Computed values

- CdCl2 (cadmium dichloride) (R-3m, rhombohedral), after r2SCAN+rVV10 structural relaxation: HISS computed bandgap energy 5.65 eV; vs experimental value: band gap 6.4 eV (single crystal, near-normal-incidence reflectance)
- L12 NbRh3: AM05 atomic volume 14.1 Å3/atom; vs experimental value: volume 14.34 Å³/atom (diffraction)
- chalcostibite copper antimony disulphide (Pnma, orthorhombic): revPBE+D3 (remark: the highest of several in any direction) ω_LO(q → 0) 364 cm⁻¹
- monoclinic germanium monophosphide (C2/m, monoclinic), after r2SCAN+rVV10 structural relaxation: hybrid DFT (HSE06) (remark: it relaxed far from the starting structure) computed bandgap energy 1.11 eV; vs experimental value: band gap 0.9 eV
- Ga4SnS7 (Pc, monoclinic), structure relaxed at the r²SCAN level: QSGW computed minimum direct energy gap 4.43 eV; vs experimental value: band gap 3.1 eV (monoclinic)
- Na2SiO3 (disodium metasilicate) (Cmc21, orthorhombic): DFT (r2SCAN) atomic volume 12.7 Å3/atom; vs experimental value: volume 12.58 Å³/atom (diffraction)
- LaOBr (P4/nmm): rev-vdW-DF2 lattice parameter a 4.140 Å, lattice constant c 7.421 Å; vs experimental value: a = 4.147, c = 7.376 Å (PbFCl type, X-ray diffraction)
- Tl4PbTe3 (I4/mcm): PBE0 E_f -0.40 eV per atom